{"formula": "beta-Si3N4", "sg": "P63/m", "case": "(0001) surface, 7.3 Å film", "xc": "PBE0@PBE", "electron affinity (EA) [eV]": 3.04, "experimental value": "Si3N4 (amorphous): electron affinity 2.1 eV"}
{"formula": "tetragonal HfSnSi2O8", "sg": "I-4m2", "case": "substitutional Sb on the Sn site, 1 out of 4", "xc": "DFT-PBEsol", "remark": "doubtful: it includes the strain energy of another functional's geometry", "substitution energy E_sub [eV]": 1.66}
{"formula": "monoclinic In4Se3S", "sg": "Cm", "xc": "MACE-MPA-0+D3(BJ) (machine-learned potential)", "lowest zone-centre optic mode frequency (negative when imaginary) [cm⁻¹]": 44.93}
{"formula": "trigonal InGaN2", "sg": "P3m1", "case": "substitutional Cd on the Ga site (site 3 of 3), 1 out of 9", "xc": "PBE0", "remark": "doubtful", "cell spin magnetic moment [μB]": 0.000, "largest on-site spin moment [μB]": 0.000}
{"formula": "monoclinic In3GaN4", "sg": "Cm", "case": "(010) surface, 5.2 Å thick film", "xc": "DFT-PBEsol", "average nearest-neighbor distance [Å]": 2.000, "film thickness (nucleus to nucleus) [Å]": 3.741, "minimum atomic pair distance r_min [Å]": 1.854}
{"formula": "WTaSe3Te", "sg": "P3m1", "case": "Sb substituting for W, 1 in 4", "xc": "DFT (LDA)", "electronic density of states near the Fermi level (within about 0.4 eV) [states/eV per atom]": 0.586}
{"formula": "tetragonal Ge3Sn", "sg": "P-4m2", "case": "substitutional Al on the Ge site (next to 4 Ge), doped with 8.33% aluminum", "xc": "DFT (LDA)", "electronic density of states near the Fermi level (within about 0.4 eV) [states/eV per atom]": 0.205}
{"formula": "luzonite-type InGa3P4", "sg": "P-43m", "case": "Si substituting for P, 25% Si", "xc": "DFT-PBEsol", "calculated widest DOS gap near the Fermi level E_F [eV]": 0.589, "calculated energy separation between the highest filled and lowest empty states [eV]": 0.000}
{"formula": "cubic Ga4As3P", "sg": "P-43m", "xc": "GW (G₀W₀@PBEsol)", "calculated E_g [eV]": 1.18, "experimental value": "Ga4As3P (alloy, F-43m): band gap 1.72 eV (film, photoluminescence)"}
{"formula": "tetragonal Mg5S4Te", "sg": "I-4m2", "case": "(100) surface, 4.1 Å thick film", "xc": "r²SCAN+rVV10", "remark": "doubtful: it includes the strain energy of another functional's geometry", "surface energy per unit area [J m-2]": 0.56}
{"formula": "trigonal Mn2P2As3Cl3", "sg": "P31m", "xc": "rev-vdW-DF2", "volume [Å³ per atom]": 21.1}
{"formula": "HfZrSe4", "sg": "I-4m2", "case": "neutral Hf vacancy, 30-atom cell, from the pure elements", "xc": "MACE-MPA-0 (machine-learned potential)", "E_form [eV]": 5.29}
{"formula": "monoclinic In2TeSe", "sg": "Cm", "case": "sheet, 1 ML", "xc": "PBE+D3(BJ)", "ΔE_f [eV per atom]": -0.29}
{"formula": "MnP-type PtSi", "case": "neutral Pt-site vacancy, 32 atoms/cell", "xc": "DFT-PBEsol", "electronic density of states near the Fermi level (within about 0.4 eV) [states/eV per atom]": 0.262}
{"formula": "monoclinic AgCuF4", "sg": "P2_1/c", "case": "(001) surface, 5.3 Å thick film", "xc": "DFT-PBE", "remark": "doubtful: it includes the strain energy of another functional's geometry", "surface energy per unit area [J m-2]": 0.09}
{"formula": "hexagonal WMo2C3", "sg": "P-6m2", "case": "neutral interstitial N atom, 24-atom host supercell, chemical potentials taken from the elemental phases", "xc": "DFT (r2SCAN)", "E_form [eV]": 3.88}